LiNbO3-type ZnSnO3 in R3c was studied in DFT-PBEsol, where its volume per atom equals 11.3 Å^3/atom.
hexagonal ZnSnS₂ in P6̄m2, hexagonal was studied in rev-vdW-DF2, where its volume per atom equals 27.6 Å^3/atom.
Measurements on unstrained Ni4B3 (Pnma) find a volume of 8.36 Å³/atom (diffraction). Within PET-MAD-S 1.6 (machine-learned potential), o-Ni₄B₃ (-2% (001) biaxial strain) is found to have a volume per atom of 8.0 Å^3/atom.
Within CHGNet 0.3.0 (machine-learned potential), rhombohedral Ca₂NI in R3̄m, rhombohedral (-2% uniaxial strain parallel to [112̄0]) is found to have a volume per atom of 23.4 Å^3/atom.
InGaSeTe in Fmmm (+2.25% biaxial strain in the (001) plane) was studied in DFT-r2SCAN, where its volume per atom equals 29.6 Å^3/atom.
Within DFT-PBE, SrHfSb2S2 in P4mm is found to have a volume per atom of 24.7 Å^3/atom.
When unstrained SiO2 (C2221) is measured, the volume is 15.08 Å³/atom (diffraction). orthorhombic tridymite (silicon dioxide) in C222₁, orthorhombic (+0.75% uniaxial strain parallel to [100]) was studied in rigid-ion Morse (force field), where its volume per atom equals 15.4 Å^3/atom.
Within DFT-PBE, Sn3Sb5 in P4mm is found to have a volume per atom of 30.4 Å^3/atom.
trigonal CdMn₂Te₃ in P3̄m1, trigonal was studied in DFT-PBE, where its volume per atom equals 25.6 Å^3/atom.
orthorhombic CoAg₂Cu in Pmm2, orthorhombic was studied in DFT-PBEsol, where its volume per atom equals 13.9 Å^3/atom.
Experimentally, Mo5B2Si (I4/mcm) at ambient pressure has a volume of 12.47 Å³/atom (diffraction). Mo₅B₂Si (T2) (at 10 gigapascals) was studied in DFT-PBEsol, where its volume per atom equals 12.0 Å^3/atom.
In the lab, AlN (P63mc) shows a volume of 10.43 Å³/atom (diffraction). Within DFT-PBEsol, AlN in P63/mmc (started as NiAs type) is found to have a volume per atom of 8.6 Å^3/atom.
Within DFT (LDA), orthorhombic MnFePtNi in Cmmm, orthorhombic (at 3 gigapascals) is found to have a volume per atom of 11.4 Å^3/atom.
SnGe3 in P-4m2 (P-4m2 order) was studied in PET-OMat-S (machine-learned potential), where its volume per atom equals 27.0 Å^3/atom.
Within DFT-PBE, GaAl4P5 in I-4 is found to have a volume per atom of 20.9 Å^3/atom.
Experiment gives Al4C3 (R-3m) a volume of 11.42 Å³/atom (diffraction). Within DFT-PBE, rhombohedral aluminium carbide is found to have a volume per atom of 11.7 Å^3/atom.